Calculated properties

EV93 predicts that Zn3SnHg2S6 (P1) (-3.6% uniaxial strain along [100], other dimensions held) has a calculated smallest direct gap of 1.476 eV.
HISS predicts that CsHSe (P21/m) has a calculated smallest direct gap of 4.068 eV and a hole mass (harmonic mean over directions) of 1.074 m_e.
DD-r²SCANH gives Sc₂Ga₄AlInO₁₂ (C2) (uniaxial [100] strain of +1%) a calculated smallest direct gap of 5.675 eV.
GW (G0W0 from r²SCAN) predicts that Na₂SeS (P6₃mc) (+1.6% biaxial strain in (101̄0), no Poisson relaxation) has a calculated smallest direct gap of 2.730 eV.
HSE06+D3(BJ) predicts that C₁₆H₁₀ZnN₄O₂ (P1̄) (remark: doubtful: the cell isn't fully relaxed) has a calculated smallest direct gap of 3.502 eV and a hole mass (harmonic mean over directions) of 2.700 m_e.
DFT-HSE06 gives Sr₂TaNbN₂O₄ (P4cc) a calculated smallest direct gap of 2.796 eV.
DFT-HSE06 gives Ga₆AlN₂As₅ (Cm) (uniaxial [010] strain of -1.2%) a calculated smallest direct gap of 0.781 eV, an energy relative to the unstrained cell of 1.214 meV/atom and a uniaxial stress, positive in tension of -1.680 GPa.
PBEsol+D3(BJ) predicts that NaAlSe₂ (I4/mcm) has a calculated smallest direct gap of 2.554 eV.
DFT-HSE06 gives SnGeO₃ (Cmcm) (remark: doubtful) a calculated smallest direct gap of 1.120 eV.
HSE06+D3 predicts that Hf2SnS2Se4 (P3m1) has a calculated smallest direct gap of 2.133 eV and a hole mass (harmonic mean over directions) of 0.282 m_e.
DFT-HSE06 predicts that ZnPbO₃ (R3c) (fixed ZnMoO₃ cell) has a calculated smallest direct gap of 1.365 eV.
GW (G0W0 from HSE06) gives alpha-cristobalite GeO₂ (P4₁2₁2) a calculated smallest direct gap of 6.971 eV. In the lab, GeO2 (rutile, P42/mnm) shows a band gap of 4.68 eV (10 K, optical absorption).
mBJ predicts that MgYNO (Pca2₁) has a calculated smallest direct gap of 1.843 eV.
r²SCAN0 gives CH₄N₂S (Pmc2₁) (P = 2 GPa) a calculated smallest direct gap of 5.403 eV.
GW (G0W0 from LDA) gives CdHgZnS₃ (P3m1) a calculated smallest direct gap of 1.170 eV.
DFT-HSE06 predicts that InGa3P3Sb (P3m1) has a calculated smallest direct gap of 0.224 eV.
HSEsol gives MgY₂O₄ (Cmce) a calculated smallest direct gap of 5.618 eV.
rVV10 predicts that C8H9N3O2Se2 (P-1) (on the lattice of C8H9N3O2S2) has a calculated smallest direct gap of 2.226 eV.
DFT-PBEsol gives SnGeS₄ (P4̄2c) a calculated smallest direct gap of 1.181 eV.
DFT-HSE06 predicts that Ca₂LaAgS₄ (P2/m) has a calculated smallest direct gap of 2.416 eV.
DFT-HSE06 gives Cs2PdS2 (Cmc21) a calculated smallest direct gap of 2.541 eV.
mBJ predicts that Li₂PbSnS₂Se₂ (P2) (+1.5% (001) biaxial strain) has a calculated smallest direct gap of 2.755 eV.
vdW-DF2 predicts that CsSe₃ (P1̄) (fixed CsS₃ cell) has a calculated smallest direct gap of 0.600 eV.
PBE0 predicts that MgHgZnS₃ (P3m1) has a calculated smallest direct gap of 2.524 eV.
DFT-r2SCAN predicts that pyrochlore In₂Ge₂O₇ (uniaxial [110] strain of -1.2%) has a calculated smallest direct gap of 2.116 eV. Experiment gives unstrained In2Ge2O7 (C2/m) a band gap of 4.43 eV.
DD-r²SCANH gives C6H6N2O5 (P21/c) (at 2 GPa) a calculated smallest direct gap of 6.032 eV.
HLE17 gives Be₂HgSe₃ (Cc) a calculated smallest direct gap of 2.243 eV.
SCAN predicts that MgTl2Se4 (P-42m) has a calculated smallest direct gap of 0.564 eV.
DFT-HSE06 gives Ta₂Co₂AlP (I4̄2d) a calculated smallest direct gap of 1.177 eV.
DD-r²SCANH gives Cs6TeSO8F2 (F-43m) a calculated smallest direct gap of 6.772 eV.
GW (G0W0 from PBEsol) predicts that B2PAs (R3m) (-2.4% biaxial strain in the (10-10) plane) has a calculated smallest direct gap of 3.480 eV.
HSE06+D3 predicts that C8H4N2 (P21/c) (at 0.5 GPa) has a calculated smallest direct gap of 4.240 eV.